First-principles data

Formula & Space group & System & Method & Remark & Result & measured \\
\hline
hexagonal Os & P63/mmc, #194 & at 2.5 GPa & PBEsol & - & density of states N(E) averaged over approximately E_F ± 0.2 eV 0.577 states/eV per atom; Fermi velocity averaged over the Fermi surface 8.117 10⁵ m/s & - \\
rhombohedral Li2TaSbO6 & R3, #146 & - & SevenNet-0 (machine-learned potential) & - & formation energy from the elements -2.22 eV/atom & - \\
rhombohedral Ag2ClBr & R-3m, #166 & - & PBEsol & - & average volume per atom 21.7 Å3/atom & - \\
TaNbC2 & P-6m2 & - & PBEsol & - & lowest q = 0 optical phonon frequency ν_opt (minus sign if imaginary) 120.0 cm^-1 & - \\
monoclinic Lu4AlNbO10 & Cc, #9 & +4.5% biaxial strain in the (001) plane, other dimensions held & PBE & - & average electron effective mass 0.49 m0 & - \\
low cristobalite (SiO2) & - & - & r2SCAN & - & average volume per atom 14.3 Å3/atom & volume 14.40 Å³/atom (338 K, diffraction) \\
trigonal ZrSi4C3Ge2 & P3m1, #156 & - & LDA & doubtful & density of states N(E) averaged over approximately E_F ± 0.2 eV 0.283 states/eV per atom & - \\
cubic BaCl2 & Fm-3m & - & LDA & - & average volume per atom 30.3 Å3/atom & volume 32.95 Å³/atom (diffraction) \\
NbSe2 & - & isolated sheet & HSE06 & doubtful: this k-mesh is coarse for a metal & WF 4.96 eV & - \\
rhombohedral Au3CuI4 & R-3m, #166 & - & PBE & - & formation energy from the elements 0.07 eV/atom & - \\
orthorhombic Eu2GeP2 & Ibam, #72 & - & PBE+U & - & a 6.422 Å; b 12.57 Å; length of lattice vector c 6.374 Å & - \\
ZrO2 & P42/nmc & +1.5% biaxial strain in the (110) plane, other dimensions held & PBEsol & - & calculated bandgap energy 3.98 eV & unstrained ZrO2 (tetragonal, P42/nmc): band gap 5.8 eV \\